DFT results

Q: What does r2SCAN+D3(BJ)-ATM give for C3H6Cl6Si3 [P-1] (at 1 GPa)?
A: The volume is 15.5 Å³ per atom.
In the lab, C3H6Cl6Si3 (P-1) at ambient pressure shows a volume of 17.37 Å³/atom (293 K, diffraction).

Task: estimate the WC result for CaGe4O9 [#5] (+1% biaxial strain parallel to (010)) (remark: doubtful: the differences between the cells may be largely numerical noise or rounding).
Answer: mean electron effective mass 0.34 electron masses

Q: What does mBEEF give for Pd4CuIn5 [P3m1] (+2% biaxial strain in the (0001) plane, other dimensions held)?
A: The calculated band gap is 0.00 eV.

Q: What does optB86b-vdW give for ordered Ta0.5Nb0.5SiP [#6]?
A: The density of states within about 0.4 eV of the Fermi level is 0.450 states/eV per atom.

Q: What does DFT-HSE06 give for chalcopyrite ZnSnP2 [#122] (+1% biaxial strain parallel to (110))?
A: The lattice constant a is 5.679 Å, the lattice constant c is 11.45 Å, the density is 4.425 g/cm³, the mean distance to the nearest neighbour is 2.434 Å, the shortest distance from P to its first shell of neighbours is 2.405 Å and the longest distance from P to its first shell of neighbours is 2.527 Å.
Experimentally, unstrained ZnSnP2 (I-42d) has a = 5.65, c = 11.3 Å. Experimentally, unstrained ZnSnP2 (chalcopyrite, I-42d) has a density of 4.52 g/cm³ (298 K, X-ray).

Task: estimate the GLLB-SC result for β-KrF2.
Answer: hole mass (harmonic mean over directions) 1.811 m_e

Q: What does DFT-HSE06 give for Mo2WPt6Cu3 [#65] (-1% biaxial strain parallel to (001))?
A: The calculated band gap is 0.00 eV.

Task: estimate the DFT-r2SCAN result for CsRb2ReO4 [P-421m] (remark: doubtful).
Answer: mean electron effective mass 2.34 electron masses

Q: What does DFT-PBEsol give for Sr4CuAuSb2 [#123]?
A: The bulk modulus is 41 GPa.

Task: estimate the MACE-MPA-0 (machine-learned potential) result for CoPd4Ni2Cu [#99].
Answer: formation energy 0.01 eV per atom

Task: estimate the DFT-HSE06 result for BaScAgSe3 [#11] (+0.8% biaxial strain parallel to (001)).
Answer: calculated band gap 1.54 eV

Task: estimate the DFT-PBEsol result for La3CuSnSe7 [P63] (+2% biaxial strain in the (0001) plane).
Answer: volume 26.0 Å³ per atom

Task: estimate the DFT-r2SCAN result for Zr2Co2Ag [#71].
Answer: density 8.295 g/cm³, mean distance to the nearest neighbour 2.442 Å, lattice constant a 4.186 Å, lattice constant b 5.300 Å, lattice constant c 7.366 Å and mean distance from the Ag site to its 4 nearest neighbours 2.614 Å

Q: What does rev-vdW-DF2 give for Ta2MnS2Se4 [P3m1] (spins alternating (0001) planes)?
A: The net magnetic moment is 0.00 μB per atom.

Q: What does MS-B86bl give for Pt5Co2Sn [#139]?
A: The density of states within about 0.2 eV of the Fermi level is 0.596 states/eV per atom, the spin polarisation near the Fermi level is -17.54 % and the largest spin moment on one atom is 2.062 μB.

Task: estimate the AM05 result for NbPt3 [#139] (under biaxial strain of +2.4% in the (001) plane, other dimensions fixed).
Answer: mean Fermi velocity 4.269 10⁵ m/s

Task: estimate the SG4 result for Zr2AlO5 [#63].
Answer: calculated band gap 0.00 eV

Q: What does MACE-MPA-0 (machine-learned potential) give for AuBe5-type UNi5 (+1% biaxial strain parallel to (001))?
A: The energy relative to the unstrained cell is 1.795 meV/atom and the mean in-plane stress, positive in tension is 2.201 GPa.

Task: estimate the DFT-PBEsol result for Sn8Pb [I4/mmm].
Answer: volume 26.9 Å³ per atom

Task: estimate the DFT-PBEsol result for monoclinic AgCNS.
Answer: calculated smallest direct gap 2.518 eV

Q: What does DFT-PBEsol give for CdPb4Se3Te2 [Cm]?
A: The lowest optical phonon at the zone centre (negative if imaginary) is 39.36 cm⁻¹.

Task: estimate the DFT (LDA) result for Os4Si3Ge3 [C222].
Answer: hole mass (harmonic mean over directions) 0.256 m_e

Q: What does PET-OMat-S (machine-learned potential) give for Zr3Cr2Cu [#65]?
A: The volume is 17.4 Å³ per atom.

Task: estimate the PET-OMat-S (machine-learned potential) result for WRuCo [#194].
Answer: elastic constant C44 111.8 GPa, Poisson's ratio (Hill average) 0.284, longitudinal speed of sound in a polycrystal 5.781 km/s, transverse speed of sound in a polycrystal 3.174 km/s and elastic Debye temperature 444.2 K